Calculated properties

SevenNet-0 (machine-learned potential) predicts that Pt6Ge2Si (P-62m, no. 189) has a cell volume per atom of 15.6 A^3/atom. DFT (PBEsol) gives MgZnHgTe3 (Imm2, no. 44) (-2% biaxial strain in the (001) plane) a cell volume per atom of 31.3 A^3/atom. PBE+U predicts that CaCu3Mn4O12 (Im-3, no. 204) has a cell volume per atom of 10.1 A^3/atom. As measured, it has a volume of 9.49 Å³/atom (diffraction). DFT (PBE) gives TiNbSi4 (F222, no. 22) a cell volume per atom of 14.5 A^3/atom. SevenNet-0 (machine-learned potential) gives MnFe2CoNi8 (C2/m, no. 12) (-1% uniaxial strain along [100]) a cell volume per atom of 11.1 A^3/atom. PET-OMat-S (machine-learned potential) gives Sr2HfMnO6 (P4/mmm, no. 123) (started as Pmmm) a cell volume per atom of 13.1 A^3/atom. SevenNet-l3i5 (machine-learned potential) predicts that CuPt-ordered GaAlAs2 (R3m) (at 0.5 GPa) has a cell volume per atom of 23.5 A^3/atom. EAM (force field) predicts that AgAl (R-3m, no. 166) (started as R-3m) has a cell volume per atom of 16.7 A^3/atom. As measured, it has a volume of 17.18 Å³/atom (diffraction). MACE-MPA-0 (machine-learned potential) gives La3BiAl2O9 (P4/mmm, no. 123) a cell volume per atom of 13.1 A^3/atom. DFT (PBEsol) predicts that NbTaMo2 (Fm-3m) (-1% biaxial strain in the (001) plane) has a cell volume per atom of 16.1 A^3/atom. GFN1-xTB (tight binding) predicts that AgCuBr2 (P3m1, no. 156) has a cell volume per atom of 27.7 A^3/atom. DFT (PBEsol) predicts that WMoIrO9 (P4mm, no. 99) has a cell volume per atom of 13.5 A^3/atom. DFT-LDA gives CsAu4Se3 (P4/mmm, no. 123) a cell volume per atom of 23.2 A^3/atom. r2SCAN+D3(BJ) gives β-HgS (F-43m, no. 216) a cell volume per atom of 25.8 A^3/atom. Experiment gives HgS (F-43m) a volume of 25.05 Å³/atom (diffraction). PET-OMAD-S (machine-learned potential) predicts that zinc-blende GaN has a cell volume per atom of 11.4 A^3/atom. Experimentally, GaN (P63mc) has a volume of 11.52 Å³/atom (diffraction). DFT-LDA gives ZrGeTe (P4/nmm, no. 129) (-1.2% uniaxial strain along [001]) a cell volume per atom of 20.5 A^3/atom. Measurements on unstrained ZrGeTe (P4/nmm) find a volume of 21.42 Å³/atom (diffraction). rev-vdW-DF2 gives GeAs2S2Te2 (R3m, no. 160) a cell volume per atom of 23.8 A^3/atom. PET-OMAD-S (machine-learned potential) predicts that InGa4AlSb6 (P3m1) has a cell volume per atom of 29.6 A^3/atom. revPBE gives TaNbO4 (Cmmm, no. 65) a cell volume per atom of 12.1 A^3/atom. DFT (PBEsol) predicts that LiAlSi (P4/nmm, no. 129) has a cell volume per atom of 17.4 A^3/atom. As measured, LiAlSi (F-43m) has a volume of 17.38 Å³/atom (diffraction). PBEsol+D3(BJ) gives LaAlSi (I4_1md, no. 109) a cell volume per atom of 21.5 A^3/atom. DFT (PBE) gives TlAlSSe (P4/mmm, no. 123) a cell volume per atom of 23.2 A^3/atom. DFT (PBEsol) gives Mg2TiGeO6 (R3, no. 146) (at 5 GPa) a cell volume per atom of 9.7 A^3/atom. r2SCAN meta-GGA gives TaRuSi (Ima2, no. 46) (+2% biaxial strain in the (001) plane) a cell volume per atom of 14.9 A^3/atom.